First-principles data

According to r²SCAN, Ni15O16 (space group R-3m) has a mean atomic volume of 9.2 Å³ per atom.
At the HSE06 level, Ba3Cr2S6 (space group R-3c) shows a magnetic moment per atom of 0.00 Bohr magnetons per atom.
According to HSE06, inverse spinel Mg2SnO4 (space group Imma) has a theoretical min. direct gap of 4.48 eV and a theoretical energy gap including spin-orbit interaction of 4.48 eV.
At the r²SCAN level, B-type Gd2Si2O7 shows an elongation of the equilibrium crystal habit of 1.508, a Wulff shape flatness of 1.04, an area fraction of the dominant facet family in the Wulff shape of 31 %, a weighted surface energy of the Wulff shape of 1.11 J m-2, an E_f of a 5 nm nanoparticle of -3.326 eV/atom and a degree of sphericity of the equilibrium crystal habit of 0.87.
According to HSEsol, Ga2BiP (space group I-42d) has a theoretical electronic band gap of 0.61 eV.
According to r²SCAN, a SrCoAl4(102) slab (space group Pmma) (non-spin-polarized) has a surface formation energy of 1.19 J m-2.
According to r²SCAN+rVV10, a ZnRhB4C16N16(100) slab (space group C2/m) has a surface formation energy of 0.37 J m-2.
According to r²SCAN+U, Y2MoO5 (space group Pnma) has a formation energy from the elements of -3.24 eV/atom.
According to optB88-vdW, Bi2InSe4 (space group R-3m) has a formation energy from the elements of -0.39 eV/atom.
According to r²SCAN+rVV10, BiSc4Te3 (space group I4/mmm) has a formation energy from the elements of -1.19 eV/atom.
At the r²SCAN level, Nd2O3 (space group P-3m1) shows a position of the hole polaron level relative to the valence band edge of 1.41 eV and a self-trapping energy of the hole polaron of 0.493 eV.
At the r²SCAN+rVV10, against HSE06's band edges level, a Pb substitutional on vanadium in V2O5 (space group C2/m) shows a donor energy level below the bottom of the conduction band of 1.95 eV, an EA − EV of 2.74 eV and a trap depth of the deepest defect level, relative to the nearest band edge of 1.19 eV.
According to r²SCAN, Mg56TiSi7N48 (space group F222) has a formation energy from the elements of -0.97 eV/atom.
According to r²SCAN, Sr5B4TeO14 (space group P4/mnc) has a G of 42 GPa and an E of 109 GPa.
At the GGA-PBEsol level, BaCu9Ge4 (space group I4/mcm) shows a G of 60 GPa and an E of 153 GPa.
According to r²SCAN, AgZn2InS4 (space group I-42m) has a bulk modulus B0 of 69 GPa.
According to r²SCAN+rVV10, Cd3Zn2Se4S (space group Imm2) has a mass density of 5.38 g/cm³, an energy relative to competing phases of 26 meV/atom and an E_coh of 2.89 eV/atom.
At the r²SCAN level, the (0001) surface of Sc3Hf2Sb3 (space group P63/mcm) shows a workfunction of 3.17 eV.
According to r²SCAN+rVV10, a neutral vacant Hg site in rock salt HgTe (Hg-rich conditions) has an E_f of 1.08 eV.
At the the study of a defect in DD-RSH-CAM (with r²SCAN+rVV10's lattice and size correction) level, interstitial Cu in wurtzite CdS (space group P63mc) shows a deepest defect level from the nearest band edge (DD-RSH-CAM) of 0.36 eV.
At the r²SCAN level, a neutral vacant Zn site in Ti3PdZn2 (space group Pmmm) shows a ΔM_tot per vacancy of 0.00 μB.
According to GGA-PBEsol, IrO3 (space group R-3c) has a G of 95 GPa and an E of 226 GPa.
When CaF2 (Fm-3m) is measured, the shear modulus is 44.4 GPa (fluorite) and the Young's modulus is 96.5 GPa (single crystal). At the r²SCAN+rVV10 level, α-CaF2 shows a G of 45 GPa and an E of 117 GPa.
Experimentally, Sr2NiWO6 (I4/m) has an ordered moment of 1.9 μB (for Ni, give or take 0.2, at 1.5 K, by neutron diffraction, on a powder). At the r²SCAN level, double perovskite Sr2NiWO6 (space group I4/m) shows a highest magnetic moment on any atom of 1.66 μB, a μ_0M_s of 0.00 T and an E(lowest non-FM order) − E(FM) of -24 meV per magnetic atom.